Benchmark for B1 YS

Longitudinal speed of sound: expt.: 5794 m/s, or 5.794 km/s (NaCl type, polycrystal); 5.79 km/s (from the elastic constants, on a single crystal) | calculated: MS2 5.84 km/s; HSE06 5.763 km/s; LAK 5.82 km/s; vdW-DF3-opt1 5.823 km/s; PET-OMAD-S (machine-learned potential) 5.518 km/s; LDA 5.958 km/s; vdW-DF-cx 5.83 km/s; r²SCAN 5.88 km/s; BEEF-vdW 5.62 km/s; SCAN 5.87 km/s; r2SCAN+rVV10 5.94 km/s; GGA-PBE 5.695 km/s; r2SCAN+D4 5.92 km/s; revPBE+D3 5.81 km/s
Band gap: expt.: 0 eV (a metal, no gap) | calculated: LDA 0.00 eV; r2SCAN+SOC 0.00 eV; r²SCAN 0.00 eV; HSE06 0.00 eV; BLYP 0.00 eV; GGA-PBE 0.00 eV; rSCAN 0.00 eV; SOGGA11 0.00 eV; HSEsol 0.00 eV; rev-vdW-DF2 0.00 eV; vdW-DF-cx 0.00 eV; PW91 0.00 eV; GGA-PBEsol 0.00 eV; GW (G₀W₀@PBE) 0.00 eV
Lattice constant a: expt.: 5.496 Å (cubic); 5.466 Å (NaCl type); 5.5 Å (NaCl structure); 5.489 Å (powder X-ray diffraction) | calculated: GGA-PBEsol 5.458 Å; revTPSS 5.514 Å; SCAN 5.524 Å; LDA 5.417 Å; r2SCANh 5.518 Å; r2SCAN+D4 5.509 Å; B3LYP 5.577 Å; r2SCAN+D3 5.498 Å; r²SCAN 5.524 Å; GGA-PBE 5.528 Å; HSE06 5.504 Å; RPBE 5.575 Å; PBE0 5.502 Å; LAK 5.588 Å